First-principles data

YGaAlN<sub>3</sub> (P2<sub>1</sub>, monoclinic) | MACE-MPA-0+D3(BJ) (machine-learned potential) | average volume per atom 12.7 Å3/atom
ScGaYAlN<sub>4</sub> (Pm, monoclinic) | LDA | average volume per atom 12.8 Å3/atom
La<sub>2</sub>CuO<sub>4</sub> (Fmmm, orthorhombic) | PET-OMat-S (machine-learned potential) | average volume per atom 14.6 Å3/atom [measured: volume = 13.65 Å³/atom (diffraction)]
CuSnO<sub>2</sub> (P4mm, tetragonal) | PBE+D3(BJ) | average volume per atom 15.3 Å3/atom